L10 IrTi, -0.8% uniaxial deformation along [110] by r2SCAN -> lattice constant a 2.914 Å, lattice constant c 3.496 Å, density 13.44 g/cm³, mean distance to the nearest neighbour 2.692 Å, shortest distance from Ti to its first shell of neighbours 2.692 Å, longest distance from Ti to its first shell of neighbours 2.914 Å [measured: unstrained IrTi (P4/mmm): a = 2.925, c = 3.446 Å (diffraction)]
orthorhombic lithium bismuth antimonide (Li<sub>9</sub>BiSb<sub>2</sub>) (Immm, no. 71), ε<sub>biax</sub> = -1.5% in the (001) plane by HSE06 -> lattice constant a 4.578 Å, lattice constant b 6.454 Å, lattice constant c 13.97 Å, density 4.143 g/cm³, mean distance to the nearest neighbour 2.793 Å, shortest distance from Li to its first shell of neighbours 2.780 Å
stannite-type InMn<sub>2</sub>CuSe<sub>4</sub> by HSE06 -> lattice constant a 5.865 Å, lattice constant c 11.78 Å, density 4.951 g/cm³, mean distance to the nearest neighbour 2.504 Å, shortest distance from In to its first shell of neighbours 2.602 Å, longest distance from In to its first shell of neighbours 2.602 Å [measured: a = 5.811, c = 11.574 Å (powder X-ray diffraction)]
rhombohedral titanium platinum nickel silicide (Ti<sub>2</sub>PtNiSi<sub>2</sub>) (R3m, no. 160) by r2SCAN -> lattice constant a 4.040 Å, lattice constant c 19.82 Å, density 7.213 g/cm³, mean distance to the nearest neighbour 2.426 Å, shortest distance from Pt to its first shell of neighbours 2.504 Å, longest distance from Pt to its first shell of neighbours 2.552 Å
Hf2CoSi2 (C2/m) by r2SCAN -> lattice constant a 9.745 Å, lattice constant b 3.844 Å, lattice constant c 9.308 Å, density 10.24 g/cm³, mean distance to the nearest neighbour 2.436 Å, β of the conventional cell 118.6 °
tetragonal Ca<sub>2</sub>V<sub>2</sub>Ni<sub>11</sub>Pd intermetallic (I4/mmm, no. 139), P = 4 GPa by r2SCAN -> lattice constant a 5.206 Å, lattice constant c 14.49 Å, density 7.898 g/cm³, mean distance to the nearest neighbour 2.484 Å, shortest distance from V to its first shell of neighbours 2.468 Å, longest distance from V to its first shell of neighbours 2.603 Å
monoclinic C<sub>18</sub>Br<sub>2</sub>F<sub>10</sub>N<sub>2</sub>S<sub>2</sub> (P2<sub>1</sub>/c, no. 14) by HSE06+D3 -> lattice constant a 9.951 Å, lattice constant b 16.38 Å, lattice constant c 6.252 Å, density 2.193 g/cm³, mean distance to the nearest neighbour 1.389 Å, β of the conventional cell 101.9 °
orthorhombic CoPdNi<sub>3</sub> intermetallic (Imm2, no. 44), +1.2% uniaxial deformation along [001] by PBEsol -> lattice constant a 2.542 Å, lattice constant b 3.480 Å, lattice constant c 12.84 Å, density 9.981 g/cm³, mean distance to the nearest neighbour 2.442 Å, shortest distance from Co to its first shell of neighbours 2.403 Å
monoclinic sulphur (C2/c, no. 15), P = 4 GPa by HSE06+D3 -> lattice constant a 12.19 Å, lattice constant b 9.668 Å, lattice constant c 7.668 Å, density 2.482 g/cm³, mean distance to the nearest neighbour 2.013 Å, shortest distance from S to its first shell of neighbours 1.997 Å [measured: S (octahedral (orthorhombic), Fddd) at ambient pressure: density = 2.07 g/cm³ (273 K)]
rhombohedral In<sub>2</sub>B<sub>3</sub>N<sub>3</sub>P<sub>2</sub> (R3m, no. 160) by r2SCAN+rVV10 -> lattice constant a 2.925 Å, lattice constant c 48.18 Å, density 5.109 g/cm³, mean distance to the nearest neighbour 1.819 Å
tetragonal Bi<sub>2</sub>Sr<sub>5</sub>OTe (P4/mmm, no. 123), P = 3 GPa by r2SCAN -> lattice constant a 4.876 Å, lattice constant c 11.87 Å, density 5.882 g/cm³, mean distance to the nearest neighbour 2.935 Å, shortest distance from Te to its first shell of neighbours 3.138 Å, longest distance from Te to its first shell of neighbours 3.448 Å
monoclinic C<sub>10</sub>H<sub>10</sub>Br<sub>4</sub>N<sub>2</sub>Pt (C2/m, no. 12) by HSE06+D3 -> lattice constant a 10.55 Å, lattice constant b 12.25 Å, lattice constant c 6.855 Å, density 3.227 g/cm³, mean distance to the nearest neighbour 1.347 Å, β of the conventional cell 128.5 °
trigonal ordered GaAs<sub>0.375</sub>Sb<sub>0.625</sub> (P3m1, no. 156) by r2SCAN -> lattice constant a 4.208 Å, lattice constant c 27.75 Å, density 5.430 g/cm³, mean distance to the nearest neighbour 2.550 Å
trigonal Pt<sub>3</sub>TiS<sub>4</sub>Se<sub>4</sub> (P3m1, no. 156), P = 1 GPa by r2SCAN+D3(BJ) -> lattice constant a 3.603 Å, lattice constant c 21.02 Å, density 7.570 g/cm³, mean distance to the nearest neighbour 2.457 Å, mean distance from the Ti site to its 6 nearest neighbours 2.465 Å
tetragonal barium cerium manganese oxide (BaCeMn<sub>2</sub>O<sub>6</sub>) (P4/mmm, no. 123) by PBEsol -> lattice constant a 3.857 Å, lattice constant c 7.728 Å, density 6.982 g/cm³, mean distance to the nearest neighbour 2.073 Å
HfPtGe (Pnma), +0.5% biaxial strain in the (010) plane by r2SCAN -> lattice constant a 6.669 Å, lattice constant b 3.943 Å, lattice constant c 7.701 Å, density 14.64 g/cm³, mean distance to the nearest neighbour 2.595 Å, shortest distance from Hf to its first shell of neighbours 2.755 Å [measured: HfPtGe (Pnma): a = 6.603, b = 3.95, c = 7.617 Å (quoted from experiment, on the paper's own axes)]
orthorhombic chlorine pentafluoride (Cmc2<sub>1</sub>, no. 36) by HSE06+D3 (remark: doubtful: two programs disagree under rev-vdW-DF2) -> lattice constant a 6.216 Å, lattice constant b 7.282 Å, lattice constant c 7.648 Å
tetragonal Nb<sub>5</sub>CuAl<sub>4</sub> intermetallic (P4/mmm, no. 123), ε<sub>biax</sub> = +1.6% in the (110) plane by r2SCAN -> lattice constant a 2.796 Å, lattice constant c 20.95 Å, density 6.456 g/cm³, mean distance to the nearest neighbour 2.781 Å, shortest distance from Cu to its first shell of neighbours 2.745 Å, longest distance from Cu to its first shell of neighbours 2.805 Å
tetragonal lanthanum rhodium nickel arsenide (La<sub>2</sub>Rh<sub>4</sub>NiAs<sub>3</sub>) (P-4m2, no. 115) by PBEsol -> lattice constant a 4.189 Å, lattice constant c 10.04 Å, density 9.165 g/cm³, mean distance to the nearest neighbour 2.584 Å
cubic lutetium platinum oxide (Lu<sub>2</sub>Pt<sub>2</sub>O<sub>7</sub>) (Fd-3m, no. 227) by r2SCAN -> lattice constant a 10.11 Å, density 10.96 g/cm³, mean distance to the nearest neighbour 2.065 Å, shortest distance from O to its first shell of neighbours 2.018 Å, longest distance from O to its first shell of neighbours 2.188 Å
monoclinic Re<sub>3</sub>W<sub>2</sub>S<sub>6</sub>Se<sub>4</sub> (Cm, no. 8), P = 8 GPa by r2SCAN+D3(BJ) -> lattice constant a 14.93 Å, lattice constant b 3.111 Å, lattice constant c 10.97 Å, density 9.395 g/cm³, mean distance to the nearest neighbour 2.392 Å, shortest distance from Se to its first shell of neighbours 2.432 Å
orthorhombic barium strontium gallium fluoride (BaSrGa<sub>2</sub>F<sub>10</sub>) (Imm2, no. 44) by r2SCAN (remark: doubtful) -> lattice constant a 4.980 Å, lattice constant b 14.98 Å, mean distance to the nearest neighbour 2.020 Å
Ga3Al5PAs7 (Pm), +1.6% uniaxial strain along [001] by HSE06 -> lattice constant a 6.893 Å, lattice constant b 3.991 Å, lattice constant c 13.46 Å, density 4.102 g/cm³, mean distance to the nearest neighbour 2.441 Å, shortest distance from P to its first shell of neighbours 2.397 Å
orthorhombic AlGa<sub>3</sub>P<sub>2</sub>As<sub>2</sub> (Fmm2, no. 42), ε<sub>biax</sub> = +1.5% in the (100) plane by HSE06 -> lattice constant a 7.815 Å, lattice constant b 7.990 Å, lattice constant c 11.31 Å, density 4.214 g/cm³, mean distance to the nearest neighbour 2.411 Å, shortest distance from P to its first shell of neighbours 2.394 Å